Computed values

Calculations on Ta$_{2}$C in Pnnm with r2SCAN yield an atomic volume of 13.8 A^3/atom. When Ta2C (P-3m1) is measured, the volume is 13.77 Å³/atom (293 K, diffraction).
Calculations on V$_{2}$GaO$_{6}$ in Cm with r2SCAN+U yield an atomic volume of 12.4 A^3/atom.
Calculations on a random solid solution of As$_{2}$S$_{1.875}$Se$_{1.125}$ in P2$_{1}$/c with r2SCAN+rVV10 yield an atomic volume of 24.6 A^3/atom.
With r2SCAN, we obtain for Ca$_{3}$Ge$_{2}$P$_{4}$ in P2$_{1}$/c an atomic volume of 22.7 A^3/atom. Experimentally, Ca3Ge2P4 (P21/c) has a volume of 22.60 Å³/atom (diffraction).
With r2SCAN+rVV10, we obtain for a random solid solution of CuAl$_{0.625}$Ga$_{0.375}$Te$_{2}$ in I$\bar{4}$2d an atomic volume of 27.0 A^3/atom.
Calculations on Ga$_{2}$BiS$_{4}$ in P4/nnc with r2SCAN yield an atomic volume of 24.9 A^3/atom.
Calculations on InAgTeSe in I2$_{1}$2$_{1}$2$_{1}$ with r2SCAN+rVV10 yield an atomic volume of 30.4 A^3/atom.
Calculations on hexagonal perovskite BaNiO3 with r2SCAN+U yield an atomic volume of 13.2 A^3/atom. Experimentally, it has a volume of 13.20 Å³/atom (diffraction).
Calculations on a random alloy of SrW0.5Cr0.5O4 in I41/a with r2SCAN yield an atomic volume of 14.3 A^3/atom.
With r2SCAN+U, we obtain for a random solid solution of YTi$_{0.125}$V$_{0.875}$O$_{3}$ in Pnma an atomic volume of 11.3 A^3/atom.
Calculations on beta-Mo$_{2}$BaTeO$_{9}$ with r2SCAN yield an atomic volume of 14.2 A^3/atom. Experiment gives Mo2BaTeO9 (P21) a volume of 14.02 Å³/atom (293 K, diffraction).
With r2SCAN+rVV10, we obtain for NiSr$_{4}$ in Cmce an atomic volume of 43.9 A^3/atom.
Calculations on a random alloy of ZnSiAs1.25P0.75 in I-42d with r2SCAN yield an atomic volume of 20.5 A^3/atom.
Calculations on a random solid solution of CaSn$_{0.125}$Zr$_{0.875}$O$_{3}$ in Pnma with r2SCAN yield an atomic volume of 12.8 A^3/atom.
With r2SCAN+rVV10, we obtain for C$_{5}$H$_{6}$N$_{3}$NaO$_{7}$ in P2$_{1}$/m an atomic volume of 9.6 A^3/atom. In the lab, it shows a volume of 10.46 Å³/atom (295 K, diffraction).
Calculations on FeBi$_{2}$O$_{6}$ in P4$_{2}$/mnm with r2SCAN yield an atomic volume of 13.0 A^3/atom.
With r2SCAN+rVV10, we obtain for a random solid solution of Ge$_{0.625}$Sn$_{0.375}$S in Pnma an atomic volume of 22.5 A^3/atom.
With r2SCAN, we obtain for a random solid solution of Ni$_{3}$Si$_{0.75}$Ge$_{0.25}$ in Pm$\bar{3}$m an atomic volume of 10.6 A^3/atom.
With r2SCAN, we obtain for CaCu5-type Cu$_{5}$Eu an atomic volume of 15.2 A^3/atom.
Calculations on a random solid solution of Cu$_{2}$MgSiSe$_{3.583}$S$_{0.417}$ in Pmn2$_{1}$ with r2SCAN yield an atomic volume of 21.6 A^3/atom.
Calculations on cubic Laves phase Ni$_{2}$Pu in Fd$\bar{3}$m with r2SCAN yield an atomic volume of 14.9 A^3/atom. In experiments on it, the volume is 15.29 Å³/atom (diffraction).
With r2SCAN, we obtain for a random solid solution of Ga$_{0.867}$Ru$_{0.133}$As in F$\bar{4}$3m an atomic volume of 22.5 A^3/atom.
Calculations on LaY4In5 in P4/mmm with r2SCAN yield an atomic volume of 27.3 A^3/atom.
Calculations on β-CoB$_{4}$O$_{7}$ with r2SCAN+U yield an atomic volume of 7.6 A^3/atom.
With r2SCAN, we obtain for a random solid solution of ZnSiAs$_{0.219}$P$_{1.781}$ in I$\bar{4}$2d an atomic volume of 19.2 A^3/atom.
Calculations on Bi$_{2}$CaO$_{4}$ in C2/m with r2SCAN yield an atomic volume of 17.3 A^3/atom.
Calculations on a random alloy of Mo0.75Zr0.25Se2 in R3m with r2SCAN+rVV10 yield an atomic volume of 21.6 A^3/atom.
Calculations on HfSnS3 in Pnma with r2SCAN+rVV10 yield an atomic volume of 23.7 A^3/atom. Experimentally, it has a volume of 23.42 Å³/atom (diffraction).
Calculations on In$_{2}$TeO$_{6}$ in P321 with r2SCAN yield an atomic volume of 12.4 A^3/atom.
Calculations on a random solid solution of Sc$_{0.75}$In$_{0.25}$NbO$_{4}$ in P2/c with r2SCAN yield an atomic volume of 11.8 A^3/atom.
Calculations on RuY$_{3}$I$_{3}$ in P2$_{1}$/m with r2SCAN+rVV10 yield an atomic volume of 31.5 A^3/atom.
With r2SCAN, we obtain for Zr3AlC2 MAX phase in P63/mmc an atomic volume of 16.0 A^3/atom.